Simulation summary

r2SCAN, at 300 K with vibrations gives TiTaAuN (space group P-3m1) a V(300 K) from r2SCAN with phonon contributions of 14.09 Å³/atom.
r2SCAN, at 300 K with vibrations gives Cs2Ba3Mo3Re2O20 (space group I41/a) a V(300 K) from r2SCAN with phonon contributions of 18.57 Å³/atom.
r2SCAN, at 300 K with vibrations gives LiRhAl2 (space group Cmcm) a V(300 K) from r2SCAN with phonon contributions of 13.72 Å³/atom. When LiRhAl2 (Fm-3m) is measured, the volume is 13.35 Å³/atom (diffraction).
r2SCAN, at 300 K with vibrations gives Mo3Au2N2 (space group P63/mmc) a V(300 K) from r2SCAN with phonon contributions of 13.08 Å³/atom.
r2SCAN, at 300 K with vibrations gives ReRuAlSi2 (space group I4mm) a V(300 K) from r2SCAN with phonon contributions of 13.25 Å³/atom.
r2SCAN, at 300 K with vibrations predicts that LiCuAl (space group P3m1) has a V(300 K) from r2SCAN with phonon contributions of 13.37 Å³/atom.
r2SCAN, at 300 K with vibrations gives alpha-quartz germanium dioxide a V(300 K) from r2SCAN with phonon contributions of 13.75 Å³/atom. Measurements on it find a volume of 13.54 Å³/atom (298 K, diffraction).
r2SCAN, at 300 K with vibrations predicts that Y3ReO7 (space group C2221) has a V(300 K) from r2SCAN with phonon contributions of 13.24 Å³/atom.
r2SCAN, at 300 K with vibrations predicts that TaW2Pd (space group P4/nmm) has a V(300 K) from r2SCAN with phonon contributions of 16.18 Å³/atom.
r2SCAN, at 300 K with vibrations gives HfTa2Co2CuInSn2 (space group P3m1) a V(300 K) from r2SCAN with phonon contributions of 18.09 Å³/atom.
r2SCAN, at 300 K with vibrations predicts that LuPaO4 (space group I41/amd) has a V(300 K) from r2SCAN with phonon contributions of 12.69 Å³/atom.
r2SCAN, at 300 K with vibrations predicts that Zr5ZnSn3 (space group P63/mcm) has a V(300 K) from r2SCAN with phonon contributions of 21.51 Å³/atom.
r2SCAN, at 300 K with vibrations predicts that base-centered orthorhombic (BCO) nitinol has a V(300 K) from r2SCAN with phonon contributions of 13.66 Å³/atom. As measured, TiNi (P21/m) has a volume of 13.69 Å³/atom (diffraction).
r2SCAN, at 300 K with vibrations gives InSi18As6 (space group P-31m) a V(300 K) from r2SCAN with phonon contributions of 23.20 Å³/atom.
r2SCAN, at 300 K with vibrations predicts that orthorhombic-I hafnium oxide has a V(300 K) from r2SCAN with phonon contributions of 11.14 Å³/atom. Measurements on HfO2 (Pbca) find a volume of 11.04 Å³/atom (diffraction).